Simulation summary

1. silver lead iron oxide (Ag₂Pb₂Fe₃O₆) [C2/m, #12]: r2SCAN meta-GGA total magnetic moment per atom 0.0 μB/atom
2. yttrium silicide (YSi₂) [P6/mmm, #191], at the lattice parameters of YGa₂: DFT (PBEsol) DOS within ~0.2 eV of E_F 0.608 states/eV per atom, average v_F 6.798 10⁵ m/s
3. InNbC2 [P63mc]: RPBE direction-averaged hole mass m_h (harmonic mean) 0.658 m_e
4. rhombohedral LaAlO3 [R-3c], at 12 GPa: DFT (PBE) computed direct band gap 3.964 eV [expt.: LaAlO3 (R-3c) at ambient pressure: band gap 5.6 eV (single crystal, optical measurement)]
5. ruthenium cobalt silicide (RuCoSi₄) [R3̄m, #166]: DFT (PBE) V/N 14 Å³ per atom
6. tantalum tin sulfide (TaSn₄S₁₀) [P3̄m1, #164], +1.6% [11̄00] uniaxial strain: rVV10 mean transverse strain ε_trans -0.428 %
7. gold bismuth sulfide (AuBiS₂) [P3m1, #156]: r2SCAN meta-GGA DOS within ~0.2 eV of E_F 0.247 states/eV per atom, average v_F 5.245 10⁵ m/s
8. GeSb₂STe₃, nanosheet: DFT (PBE) (remark: doubtful: the k-points may have missed a band edge, or a crossing of bands) direction-averaged hole mass m_h (harmonic mean) 0.229 m_e
9. full-Heusler MnNi₂Al, ε = +3% along [001], all other strain components zero: SevenNet-0 (machine-learned potential) E_strained − E_unstrained 5.259 meV/atom, applied uniaxial stress (σ > 0 for tension) 4.589 GPa
10. Ag6CTe [P-6m2]: DFT (PBE) mass per unit volume 8.298 g/cm^3, mean NN distance 2.486 angstrom, unit-cell edge length a 4.654 angstrom, c 8.395 angstrom, average Te-site bond length (5 nearest neighbors) 2.755 angstrom
11. weberite-type Na₂CoGaF₇: PBE+U unit-cell edge length a 7.292 angstrom, b lattice parameter 10.40 angstrom, c 7.612 angstrom
12. tungsten titanium vanadium oxide (WTi₂VO₈) [Pmmm, #47]: DFT (PBE) DOS within ~0.4 eV of E_F 0.490 states/eV per atom, degree of spin polarisation around E_F 54.28 %, maximum site-projected spin moment 1.276 Bohr magnetons
13. MnZn [Pm-3m]: optB88-vdW DOS within ~0.2 eV of E_F 0.586 states/eV per atom, average v_F 2.979 10⁵ m/s, degree of spin polarisation around E_F -40.00 %, maximum site-projected spin moment 2.815 Bohr magnetons [expt.: Mn0.50Zn0.50 (alloy, β1, CsCl type, Pm-3m): ordered moment 3.4 μB (for Mn, canted, total Mn moment, neutron diffraction)]
14. ordered Hf₀.₅Ti₀.₅GeO₄ [C2/m, #12], under biaxial strain of +2% in the (010) plane, other dimensions fixed: r2SCAN meta-GGA electron effective mass m* 0.51 m_e
15. tungsten sulfide (WS₂), nanosheet, both in-plane lattice constants changed by +0.5%: HSE06@PBE E_vac − E_CBM 3.7 eV
16. stishovite (SiO₂): DFT (PBE) total energy with respect to the P41212 structure 47.98 meV/atom
17. scandium tantalum oxide (ScTaO₄) [P4̄m2, #115]: r2SCAN meta-GGA direction-averaged hole mass m_h (harmonic mean) 1.242 m_e
18. AlN [P63/mmc], started as NiAs type: DFT (PBEsol) lowest optical phonon frequency at Γ (imaginary shown as negative) 200.1 cm⁻¹, relative permittivity ε_r (electronic contribution, averaged over directions) 5.288, directionally averaged long-wavelength refractive index 2.300 [expt.: AlN (P63mc): electronic permittivity 4.6, refractive index 2.15 (infrared)]
19. tantalum phosphide (TaP) [P6̄2m, #189]: DFT-LDA V/N 17 Å³ per atom
20. In₄P₃N [P4̄3m, #215], under biaxial strain of +1.6% in the (001) plane, other dimensions fixed: DFT (PBE) (remark: doubtful) DOS within ~0.2 eV of E_F 0.034 states/eV per atom
21. α-Rh₂O₃, (0001)-plane biaxial strain: -0.8%: DFT (PBE) direction-averaged hole mass m_h (harmonic mean) 2.517 m_e, E_strained − E_unstrained 1.348 meV/atom, average in-plane stress (σ_xx + σ_yy)/2 (tensile > 0) -2.496 GPa
22. ordered SrI₀.₂₅Cl₁.₇₅ [Pm, #6]: vdW-DF-cx electron effective mass m* 0.61 m_e
23. CsCl-type KI: DFT (PBEsol) V/N 38 Å³ per atom [expt.: KI (Fm-3m): volume 44.09 Å³/atom (diffraction)]
24. ordered Sn₀.₅Ge₀.₅C [Cm, #8], (001)-plane biaxial strain: -0.5%: optB88-vdW direction-averaged hole mass m_h (harmonic mean) 0.377 m_e
25. Na2Hf3Cl8 [R3m], on the lattice of Na2Ti3Cl8: r2SCAN meta-GGA computed band gap 0.5 eV
26. strontium aluminum tantalum oxide (Sr₂AlTaO₆) [P4/mmm, #123]: PW91 electron effective mass m* 0.42 m_e
27. rubidium iron chloride (RbFeCl₄) [P4/mmm, #123]: DFT (PBEsol) direction-averaged hole mass m_h (harmonic mean) 0.624 m_e
28. B2 RuSi, ε = -4.5% along [001], all other strain components zero: DFT (PBEsol) E_strained − E_unstrained 46.93 meV/atom, applied uniaxial stress (σ > 0 for tension) -28.09 GPa
29. NaI [Fm-3m], -3% uniaxial strain along [111]: GW (G0W0@LDA) computed band gap 5.5 eV [expt.: unstrained NaI (Fm-3m): band gap 5.9 eV (300 K, Tl-activated scintillator)]
30. yttrium scandium nitride (YScN₂) [P4/mmm, #123], -3% [100] uniaxial strain: PET-OMat-S (machine-learned potential) V/N 13 Å³ per atom
31. rubidium bismuth oxide (RbBiO₂) [R3̄m, #166]: r²SCAN+SOC electron effective mass m* 0.35 m_e
32. SnPtS₂Se₂ [Pm, #6]: MACE-MPA-0+D3(BJ) (machine-learned potential) E_form -0.4 eV/atom